Calculated properties

tetragonal MnFe₂Ni₉ in P4/mmm, #123
functional: AM05
remark: doubtful: it includes the strain energy of another functional's geometry
energy of formation: -0.07 eV per atom

alpha-PbO2-type GeO2 in Pbcn
functional: GGA-PBE
remark: doubtful: it includes the strain energy of another functional's geometry
energy relative to the P3221 structure: 32.92 meV/atom

rock-salt BaS in Fm-3m
functional: WC
hole mass (harmonic mean over directions): 0.528 m_e

orthorhombic Au₂Cu₂In₃Sn in Pmm2, #25, (001) in-plane biaxial strain of +0.5%
functional: GGA-PBE
longest distance from Cu to its first shell of neighbours: 2.901 Å
strain normal to the (001) plane: -0.470 %

HfTi2VO8 in Cm, -1.5% biaxial strain in the (001) plane
functional: SevenNet-0+D3(BJ) (machine-learned potential)
energy relative to the unstrained cell: 4.861 meV/atom
mean in-plane stress, positive in tension: -4.133 GPa

Nd2VCrO6 in P4/mmm
functional: GGA-PBE
volume: 11.5 Å³ per atom

trigonal HfWVC₃ in P3m1, #156
functional: GGA-PBE
lattice constant a: 3.125 Å
lattice constant c: 7.543 Å
density: 11.70 g/cm³
mean distance to the nearest neighbour: 2.172 Å

orthorhombic TaNbP₂ in Imm2, #44, (010) in-plane biaxial strain of -1%
functional: r²SCAN
energy relative to the unstrained cell: 3.682 meV/atom
mean in-plane stress, positive in tension: -3.504 GPa

cubic CTiO₄ in F4̄3m, #216
functional: MACE-MPA-0 (machine-learned potential)
energy of formation: -2.08 eV per atom

cubic lead zirconate
functional: TASK
mean electron mass: 0.32 electron masses

tetragonal Co₂TeO₆ in P4₂/mnm, #136
functional: PBE+U
volume: 10.7 Å³ per atom

monoclinic Pb₂STe in Pm, #6
functional: GGA-PBE
mean distance from the Pb site to its first shell of neighbours: 2.836 Å

Ta2O5 in Cmmm, +4.5% uniaxial strain along [001]
functional: DFT-LDA
volume: 13.9 Å³ per atom
observed: unstrained Ta2O5 (Pmmm): volume 12.73 Å³/atom (diffraction)

cubic HoAuSn in F4̄3m, #216, (001) in-plane biaxial strain of +3%
functional: GGA-PBEsol
net moment: 1.23 μB per atom

CuPt-ordered Ga₂AsSb in R3m, #160, fixed Al₂AsSb cell
functional: DFT-LDA
remark: doubtful
density of states within about 0.2 eV of the Fermi level: 0.024 states/eV per atom

CoZnO2 in Cm, -1% biaxial strain in the (001) plane
functional: BLYP
volume: 12.5 Å³ per atom

CsRbZrF6 in P-3m1, P-3m1 order with 100% unlike pairs
functional: r²SCAN
remark: doubtful: it includes the strain energy of another functional's geometry
energy relative to the P3m1 order: -0.040 meV/atom

HfZrO4 in R-3m
functional: AM05
volume: 10.8 Å³ per atom

Zr2SnPtTe8, sheet
functional: GGA-PBE
density of states within about 0.2 eV of the Fermi level: 0.353 states/eV per atom

zinc-blende gallium antimonide
functional: HSE
calculated band gap: 0.29 eV
observed: band gap 0.8 eV (80 K, optical absorption edge)

Ge11Si in Cm
functional: GGA-PBE
volume: 23.6 Å³ per atom

monoclinic zirconium germanate in P2₁, #4
functional: rigid-ion Morse (force field)
remark: doubtful: it relaxed to a cell whose proportions differ from the given one's by over 8%
shear modulus (Hill average): 121.5 GPa
Young's modulus (Hill average): 314.9 GPa
Poisson's ratio (Hill average): 0.297
longitudinal speed of sound in a polycrystal: 8.552 km/s
transverse speed of sound in a polycrystal: 4.598 km/s
elastic Debye temperature: 687.7 K

RuNi3Ge3Si in Pm, +2.4% biaxial strain in the (001) plane
functional: SevenNet-0 (machine-learned potential)
remark: doubtful: it relaxed to a cell whose proportions differ from the given one's by over 8%
volume: 13.8 Å³ per atom

hexagonal CaHfPd₁₀ in P6/mmm, #191
functional: PET-OMat-S (machine-learned potential)
elastic constant C44: 42.45 GPa

C15 TaCo₂
functional: GGA-PBE
volume: 12.7 Å³ per atom
observed: volume 12.59 Å³/atom (diffraction)

trigonal LaLuAl₂O₆ in P3̄m1, #164
functional: MACE-MPA-0 (machine-learned potential)
volume: 12.5 Å³ per atom

orthorhombic TiTa in Pmm2, #25
functional: GGA-PBEsol
volume: 17.1 Å³ per atom

hexagonal rhenium trioxide in P6₃22, #182, (0001) in-plane biaxial strain of -1.5%
functional: GGA-PBEsol
lowest optical phonon at the zone centre (negative if imaginary): 191.7 cm⁻¹

PbSi5C6 in P3m1
functional: PET-OMat-S (machine-learned potential)
volume: 11.7 Å³ per atom

tetragonal CaSrTi₂O₆ in P4/mmm, #123, at 1.5 GPa
functional: r²SCAN
volume: 11.6 Å³ per atom

alpha-tin
functional: DFT-LDA
density of states within about 0.2 eV of the Fermi level: 0.108 states/eV per atom
shear modulus (Hill average): 24.16 GPa
Young's modulus (Hill average): 61.63 GPa
elastic constant C11: 68.90 GPa
elastic constant C12: 34.21 GPa
elastic constant C44: 30.15 GPa
observed: C11 69 GPa (inelastic neutron scattering), C12 33 GPa (inelastic neutron scattering data), C44 36.2 GPa (gray tin); Sn (I41/amd): Young's modulus 55 GPa (polycrystal, rolled); Sn (tetragonal, I41/amd): shear modulus 18 GPa (298 K)

Lu2Bi2AsCl in P3m1
functional: r²SCAN+D3(BJ)
volume: 28.1 Å³ per atom